With r2SCAN meta-GGA, we obtain for tetragonal intermetallic FeCo₈ (I4/mmm) a degree of elongation of the equilibrium particle shape of 1.04, a Wulff shape flatness of 1, a fraction of the Wulff shape covered by the predominant {hkl} family of 43 %, an average surface energy of the equilibrium crystal shape of 2.528 J/m2, a formation energy ΔE_f for a 5 nm crystallite of 0.211 eV/atom and a Wulff shape sphericity Ψ of 0.96.
With r2SCAN+D4, we obtain for monoclinic Sb₂AsS₂ (C2/m) a volume of 24.7 Å^3/atom. Experiment gives it a volume of 24.04 Å³/atom (diffraction).
With r2SCAN+rVV10, we obtain for hexagonal intermetallic ScPdSn (P-62c) a formation enthalpy of -0.91 eV/atom.
Calculations on rhombohedral intermetallic La₃Ir₂ (R-3) with r2SCAN meta-GGA yield a formation enthalpy of -0.73 eV/atom.
Calculations on rhombohedral Y₄CN (R-3m) with r2SCAN meta-GGA yield a formation enthalpy of -0.81 eV/atom.
Calculations on Pr3BiO4Br4 (Pmm2) with r2SCAN meta-GGA yield a calculated density of 6.37 g cm⁻³ and an energy above the convex hull of competing phases of -8 meV/atom.
Calculations on tetragonal intermetallic Cr₄Ni₁₅Ga (P4/mmm) with r2SCAN meta-GGA yield a site magnetic moment (max.) of 2.58 μB, a magnetisation μ_0M of 0.42 T, a magnitude of the spin polarization at the Fermi level of 89 % and an energy of the lowest non-ferromagnetic order relative to the ferromagnetic state of 9 meV per magnetic atom.
Calculations on monoclinic K₂Ag₄S₃ (potassium silver sulfide) (C2/m) with r2SCAN+rVV10 yield a degree of elongation of the equilibrium particle shape of 1.15, a Wulff shape flatness of 1.393, a fraction of the Wulff shape covered by the predominant {hkl} family of 37 %, an average surface energy of the equilibrium crystal shape of 0.46 J/m2, a formation energy ΔE_f for a 5 nm crystallite of -0.516 eV/atom and a Wulff shape sphericity Ψ of 0.89.
With r2SCAN meta-GGA, we obtain for the (011) surface plane of orthorhombic MnFe₄Si₃ (manganese iron silicide) (Amm2) a surface energy of 2.06 J/m2.
Calculations on rhombohedral BiScTe₃ (bismuth scandium telluride) (R3m) with HSE06 hybrid DFT yield a theoretical smallest valence-to-conduction band separation at the same k-point of 1.45 eV and a theoretical band gap in the presence of spin-orbit coupling of 0.00 eV.
Calculations on triclinic Cs₂PbO₂ (cesium lead oxide) (P-1) with r2SCAN+rVV10 yield a formation enthalpy of -1.43 eV/atom.
With r2SCAN meta-GGA, we obtain for rhombohedral Zr₃O (zirconium oxide) (R32) a total magnetic moment per atom of 0.00 μB/atom.
Calculations on the (001) surface plane of monoclinic AgMg₂InSe₄ (silver magnesium indium selenide) (Cm) with r2SCAN+rVV10 yield a surface energy of 0.53 J/m2.
With RPBE, we obtain for rock-salt scandium monoarsenide (100) (Fm-3m) a N adsorption energy (RPBE) of 1.35 eV.
Calculations on orthorhombic K₂MgSiO₄ (Pca2₁) with HSE06 hybrid DFT yield a volume of 14.7 Å^3/atom.
Calculations on Ni4PdPt3 (P4mm) with r2SCAN meta-GGA yield a site magnetic moment (max.) of 1.03 μB, a magnetisation μ_0M of 0.53 T, a magnitude of the spin polarization at the Fermi level of 61 % and an energy of the lowest non-ferromagnetic order relative to the ferromagnetic state of 6 meV per magnetic atom.
Calculations on hexagonal intermetallic Mn₃Pt (10-11) (P6₃/mmc) with r2SCAN meta-GGA yield a work function φ of 3.95 eV.
Calculations on orthorhombic Na₂SiAs₂ (Ibam) (atoms: as cut) with G0W0@r2SCAN yield a theoretical E_g^QP (G₀W₀) of 1.71 eV.
Calculations on InAlO3 (P63/mmc) with HSE06 hybrid DFT yield a smallest HSE06 direct gap between the first and second conduction bands near the band edge (up to 5 eV) of 1.47 eV.
With r2SCAN meta-GGA, we obtain for the neutral V_N defect in hexagonal Sc₄InN₃ (scandium indium nitride) (P6₃/mmc) (N-rich) a formation energy of 4.75 eV.
Calculations on orthorhombic MgSiN2 (Pna21) with DD-r2SCANH yield a theoretical VBM–CBM gap of 6.60 eV. In experiments on it, the band gap is 5.6 eV (wurtzite-type superstructure, orthorhombic, powder, X-ray absorption and emission spectroscopy).
With r2SCAN meta-GGA, we obtain for triclinic Ca₃Ga₃N₅ (calcium gallium nitride) (P-1) an E_b (hydrogenic donor) of 13.1 meV, an effective Bohr radius of a hydrogenic donor of 30.8 Å and a static dielectric constant for point-charge screening of 17.8.
With r2SCAN, from the Fermi surface, we obtain for hexagonal intermetallic LaAl₅ (P6/mmm) a directionally averaged Drude plasma energy of 5.88 eV.
Calculations on 2H-cadmium diiodide (0001) (P-3m1) (against: CdTe) with HSE06, as a correction to r2SCAN+rVV10 yield a HSE06-calculated ionization energy (IE) of 6.90 eV and a depth of the HSE06 conduction band minimum below the vacuum level of 3.61 eV.